Compound, Symmetry, Case, Functional, Remark, Highest phonon wavenumber at q = 0 (without LO–TO splitting) [cm^-1], experiment
ZrTi₂N₃, P3̄m1, -, DFT (PBEsol), without LO-TO splitting, 590, -
Ga₃Ge₂, P4/mbm, -, MACE-MPA-0 (machine-learned potential), without LO-TO splitting, 158, -
HfAl, P4/mmm, at the lattice parameters of TiAl, DFT (PBEsol), without LO-TO splitting, 350, -
VCoSi, F4̄3m, uniaxial [001] strain of +2%, AM05, without LO-TO splitting, 381, -
HfWVC3, P-3m1, at 15 GPa, DFT (PBE), without LO-TO splitting, 730, -
SrZn₂P₂, P3̄m1, "+4.5% shear, axes [112̄0] and [0001]", DFT (PBEsol), without LO-TO splitting, 297, "SrZn2P2 (P-3m1): highest zone-centre phonon 313 cm⁻¹ (film, Raman)"
Hg₄S₂SeTe, P3m1, -, DFT-LDA, without LO-TO splitting, 265, -
PdSb2, Pa-3, -, DFT (PBE), without LO-TO splitting, 181, -